When CsRbSnI6 (F-43m) (+1.5% uniaxial strain along [111]) is calculated with PET-OMAD-S+D3(BJ) (machine-learned potential), the volume per atom is 39.1 Å^3/atom.

We ran MACE-MPA-0 (machine-learned potential) on GaAl2BN4 (P3m1, No. 156) (at p = 3 GPa) and found that its volume per atom is 9.6 Å^3/atom.

When ordered In0.25Ga0.25Al0.5P (R3m, No. 160) is calculated with GGA-PBEsol, the volume per atom is 21.5 Å^3/atom.

When AuSn (Pnma, No. 62) is calculated with GGA-PBEsol, the volume per atom is 21.4 Å^3/atom. In the lab, AuSn (P63/mmc) shows a volume of 22.35 Å³/atom (diffraction).

We ran GGA-PBE on ScPb2TaO6 (Pmm2) and found that its volume per atom is 14.2 Å^3/atom.

We ran GGA-PBEsol on NbMo (Cmm2) (-1% biaxial strain in the (001) plane) and found that its volume per atom is 16.1 Å^3/atom.

When antimony(V) oxide (Sb2O5) (P2_1/c, No. 14) is calculated with SevenNet-l3i5 (machine-learned potential) (remark: doubtful), the volume per atom is 12.0 Å^3/atom. In experiments on Sb2O5 (C2/c), the volume is 11.37 Å³/atom (diffraction).

We ran r²SCAN on WMoN2 (Pmc21) (+1.5% biaxial strain in the (100) plane) and found that its volume per atom is 10.3 Å^3/atom.

When La2TiFeO6 (P4/mmm, No. 123) is calculated with MACE-MPA-0 (machine-learned potential), the volume per atom is 12.4 Å^3/atom.

We ran GGA-PBEsol on cubic potassium fluorosilicate and found that its volume per atom is 14.7 Å^3/atom. Measurements on it find a volume of 14.47 Å³/atom (diffraction).

When Ti2CoCuSn2 (P3m1, No. 156) is calculated with GGA-PBE, the volume per atom is 17.5 Å^3/atom.

When CaGa5 (F-43m) is calculated with PBE+D4, the volume per atom is 19.8 Å^3/atom.